{"compound": "BiPO4", "space_group": "Cmcm, orthorhombic", "system": "(010) biaxial strain, ε = +2.25%", "expt.": "unstrained BiPO4 (P21/m): volume = 13.44 Å³/atom (diffraction)", "method": "PET-OMat-S (machine-learned potential)", "atomic volume [Å³/atom]": 14.4}
{"compound": "Be2LiSiGe", "space_group": "P4/nmm, tetragonal", "method": "PET-OMAD-S (machine-learned potential)", "remark": "without LO-TO splitting", "highest optical phonon frequency at Γ [cm-1]": 665}
{"compound": "Hg2AsF", "space_group": "P-6m2, hexagonal", "system": "+1.5% (0001) biaxial strain, out-of-plane dimension fixed", "method": "PBE+D3(BJ)", "DOS near EF (about ±0.2 eV) [states/eV per atom]": 0.282, "average Fermi velocity [10⁵ m/s]": 5.714}
{"compound": "NiCu2Co", "space_group": "P3m1, trigonal", "method": "PET-OMat-S (machine-learned potential)", "formation enthalpy [eV atom⁻¹]": 0.05}
{"compound": "beta-GaCo", "method": "WC", "DOS near EF (about ±0.2 eV) [states/eV per atom]": 0.636, "average Fermi velocity [10⁵ m/s]": 2.662}
{"compound": "Sn3SiO8", "space_group": "C2/m, monoclinic", "system": "(001) biaxial strain, ε = +1%", "method": "r2SCAN", "atomic volume [Å³/atom]": 11.0}
{"compound": "Bi2RbCsF8", "space_group": "P2/m, monoclinic", "method": "PBEsol", "mean clamped-ion dielectric constant": 2.788}
{"compound": "YSc2N3", "space_group": "I4/mmm, tetragonal", "method": "PBEsol", "DOS near EF (about ±0.2 eV) [states/eV per atom]": 0.026, "isotropic shear modulus μ (Hill approximation) [GPa]": 145.9, "modulus of elasticity (Hill average) [GPa]": 349.0, "single-crystal elastic constant C11 [GPa]": 384.3, "single-crystal elastic constant C12 [GPa]": 92.61, "single-crystal elastic constant C13 [GPa]": 93.86}
{"compound": "RePt2Ni", "space_group": "P4/mmm", "method": "PET-OMat-S (machine-learned potential)", "B0 [GPa]": 282}
{"compound": "HfSrO3", "space_group": "Cmcm, orthorhombic", "system": "+1% uniaxial deformation along [100]", "expt.": "HfSrO3 (Pnma): band gap = 6.1 eV (film, spectroscopic ellipsometry)", "method": "HSE06@PBE", "computed Eg (direct) [eV]": 5.754}
{"compound": "Sn3STe2", "space_group": "P-3m1, trigonal", "system": "P-3m1 ordering, 33% unlike pairs", "method": "PBE", "unit cell dimension a [angstrom]": 4.401, "unit-cell parameter c [angstrom]": 10.73, "crystallographic density Dx [g/cm3]": 5.933, "average nearest-neighbour interatomic distance [angstrom]": 3.075}
{"compound": "Si2GeSn", "space_group": "Pm, monoclinic", "system": "(010) biaxial strain, ε = +3%", "method": "r2SCAN", "lowest ω_opt(Γ) (< 0 if imaginary) [cm-1]": 53.37}
{"compound": "ZnS", "space_group": "P63mc", "system": "+1.6% biaxial strain in the (0001) plane", "expt.": "unstrained ZnS (4-layer polytype, P63mc): volume = 19.81 Å³/atom (diffraction)", "method": "PBEsol", "atomic volume [Å³/atom]": 19.6}
{"compound": "VLiK2S4", "space_group": "Fddd, orthorhombic", "system": "(001) biaxial strain, ε = +1%", "method": "PBEsol", "atomic volume [Å³/atom]": 25.2}
{"compound": "VBN2", "space_group": "P-6m2, hexagonal", "method": "r2SCAN", "remark": "not the ground state; doubtful: it includes the strain energy of another functional's geometry", "formation enthalpy [eV atom⁻¹]": -0.03}
{"compound": "InGaS2", "system": "sheet, on the lattice of InGaSe2", "method": "PBE", "electron affinity (EA) [eV]": 5.03}
{"compound": "Fe2S3", "space_group": "R-3c, rhombohedral", "system": "+1.5% uniaxial deformation along [0001]", "method": "PBEsol", "atomic volume [Å³/atom]": 13.2}
{"compound": "Ni2Mn", "space_group": "I4/mmm, tetragonal", "method": "PBE", "formation enthalpy [eV atom⁻¹]": 0.00}
{"compound": "YScMgO4", "space_group": "Aem2, orthorhombic", "system": "at a pressure of 6 GPa", "method": "LAK", "computed Eg (direct) [eV]": 4.293}
{"compound": "Ta3Ti2HfN6", "space_group": "Pmm2, orthorhombic", "system": "+1.5% uniaxial deformation along [001]", "method": "PBE", "unit cell dimension a [angstrom]": 3.082, "lattice parameter b [angstrom]": 4.370, "unit-cell parameter c [angstrom]": 9.489, "crystallographic density Dx [g/cm3]": 11.71, "average nearest-neighbour interatomic distance [angstrom]": 2.173, "shortest Ti nearest-neighbour distance [angstrom]": 2.137}
{"compound": "fct PtFe", "method": "EAM (force field)", "energy relative to the CsCl-type phase [meV atom⁻¹]": 1.66}
{"compound": "V3WO8", "space_group": "Pmmm, orthorhombic", "method": "LAK", "computed VBM–CBM gap [eV]": 0.00}
{"compound": "ZnMg3Te4", "space_group": "P-43m, cubic", "system": "(111) biaxial strain, ε = -2%", "method": "TPSS", "remark": "doubtful", "effective mass of electrons [mₑ]": 0.19}
{"compound": "Ir3NdB2", "space_group": "P6/mmm, hexagonal", "system": "-2.4% uniaxial deformation along [11-20]", "method": "LDA", "magnetization M [μB per atom]": 0.53}
{"compound": "SnTaSr2O6", "space_group": "P4/mmm, tetragonal", "method": "PBEsol", "DOS near EF (about ±0.2 eV) [states/eV per atom]": 0.221}
{"compound": "CuS2", "space_group": "Pnnm, orthorhombic", "system": "+0.5% uniaxial deformation along [100]", "expt.": "unstrained CuS2 (P21): volume = 15.46 Å³/atom (293 K, diffraction)", "method": "revPBE", "atomic volume [Å³/atom]": 17.3}
{"compound": "AgSe", "space_group": "C2/c, monoclinic", "method": "LDA", "DOS near EF (about ±0.4 eV) [states/eV per atom]": 0.408, "energy relative to the C2/c phase [meV atom⁻¹]": 11.85}
{"compound": "CdTeMoO6", "space_group": "P-421m, tetragonal", "expt.": "band gap = 3.59 eV (tetragonal)", "method": "LDA", "computed VBM–CBM gap [eV]": 2.80}
{"compound": "HgSnSiO", "space_group": "R3m", "method": "PBE", "DOS near EF (about ±0.2 eV) [states/eV per atom]": 0.135}
{"compound": "ScGe2SbS5", "space_group": "P3m1", "method": "r2SCAN+rVV10", "crystallographic density Dx [g/cm3]": 4.104, "average nearest-neighbour interatomic distance [angstrom]": 2.616, "unit cell dimension a [angstrom]": 3.796, "unit-cell parameter c [angstrom]": 15.31, "average distance from the S site to the atoms in its nearest-neighbour shell [angstrom]": 2.661}
{"compound": "W5Si3", "space_group": "I4/mcm, tetragonal", "system": "-1% uniaxial deformation along [001]", "method": "LDA", "DOS near EF (about ±0.4 eV) [states/eV per atom]": 0.531, "strain energy per atom [meV atom⁻¹]": 1.359, "uniaxial stress σ (positive in tension) [GPa]": -3.616}
{"compound": "HfTaSe2Te2", "space_group": "Cm", "method": "r2SCAN+D3(BJ)", "formation enthalpy [eV atom⁻¹]": -0.89}